Calculated properties

1. Mn₂O₃ (manganese sesquioxide) in Pbca, no. 61: GGA-PBEsol formation energy per atom -1.6 eV per atom; vs measured: formation enthalpy = -958 kJ/mol (orthorhombic)
2. MgCr2O4 in Cmcm: vdW-DF-cx formation energy per atom -2.3 eV per atom; vs measured: MgCr2O4 (spinel, Fd-3m): formation enthalpy = -1771.1 kJ/mol (298 K)
3. cobalt chromite spinel: vdW-DF2 formation energy per atom -2.0 eV per atom; vs measured: formation enthalpy = -1437.5 kJ/mol (298.15 K)
4. β-pyrochlore CsOs₂O₆: r²SCAN0 formation energy per atom -1.2 eV per atom
5. tetragonal zircon BVO in I4₁/amd, no. 141: HSE06+D3 formation energy per atom -1.9 eV per atom
6. fluorite-type lanthanum dihydride: MACE-MPA-0 (a learned potential that was trained on PBE), at its own relaxed structure and not DFT's formation energy per atom -0.6 eV per atom; vs measured: formation enthalpy = -207.5 kJ/mol
7. Ag3CuS2 in I41/amd: vdW-DF-cx formation energy per atom -0.1 eV per atom
8. VCl₃ (vanadium(III) chloride) in R3̄, no. 148: vdW-DF-cx formation energy per atom -1.4 eV per atom; vs measured: formation enthalpy = -138 kcal/mol (298 K)